When TaAlW$_2$Mo$_2$ (I4/mmm, #139) is calculated with HSEsol, the calculated E$_g$ is 0.00 eV.

We ran HISS on MgAlAsSe (R3m, #160) and found that its calculated E$_g$ is 3.03 eV.

We ran DFT-r2SCAN on Cd$_5$SeTe$_4$ (I-4m2, #119) and found that its calculated E$_g$ is 1.05 eV. When Cd5SeTe4 (alloy, F-43m) is measured, the band gap is 1.43 eV (photoluminescence).

We ran rVV10 on HfReS$_2$Se$_2$ (P-3m1, #164) and found that its mean atomic volume is 22.1 Å3/atom.

We ran rMS-RPBEl on In$_2$SnGeGa$_2$Te$_6$ (Amm2, #38) and found that its calculated E$_g$ is 0.00 eV.

We ran HSE06+D3(BJ) on C$_2$F$_6$Hg$_2$O$_6$S$_2$ (P-1, #2) (at a pressure of 3 GPa) and found that its lowest optical phonon frequency at Γ (imaginary shown as negative) is 40.07 cm-1.

We ran BEEF-vdW on TiPd4Ge3 (I4/mmm) and found that its ΔH$_f$ is -0.36 eV per atom.

When PbGeSi$_4$N$_8$ (I-4, #82) is calculated with GFN1-xTB (tight binding), the conduction-band effective mass is 0.85 m₀.

We ran LAK on Al4BSb5 (I-4m2) and found that its ΔH$_f$ is -0.02 eV per atom.

We ran rVV10 on AgSb$_2$Cl$_{12}$ (P-1, #2) and found that its bulk elastic modulus is 18 GPa.

When Ba$_2$MgSeO$_6$ (Fm-3m, #225) (+2.4% (001) biaxial strain) is calculated with revTPSS, the median ħω of optical transitions is 8.846 eV, the strain energy E$_s$ is 8.262 meV/atom and the avg. in-plane stress (+ = tension) is 4.325 GPa.

We ran r2SCAN+rVV10 on Ba$_6$Bi$_3$N$_2$ (I4/mmm, #139) and found that its mean atomic volume is 36.9 Å3/atom.

When Al$_8$N$_7$As (Fmm2, #42) is calculated with PET-OMAD-S+D3(BJ) (machine-learned potential), the bulk elastic modulus is 174 GPa.

We ran PET-OMat-S (machine-learned potential) on Nb$_4$Ni$_3$ (P6/mmm, #191) and found that its lowest optical phonon frequency at Γ (imaginary shown as negative) is 98.77 cm-1.

We ran DFT-r2SCAN on IrCuO$_4$ (I4$_1$md, #109) and found that its density of electronic states g(E) within roughly 0.4 eV on either side of the Fermi level is 0.556 states/eV per atom, its shear modulus (VRH average) is 63.03 GPa, its Hill-averaged Young's modulus is 172.4 GPa, its stiffness matrix element C11 is 430.3 GPa, its stiffness matrix element C12 is 59.86 GPa and its stiffness matrix element C13 is 155.0 GPa.

We ran HSE03+SOC on Sc$_3$HfAg$_4$ (P4/mmm, #123) and found that its mean atomic volume is 20.1 Å3/atom.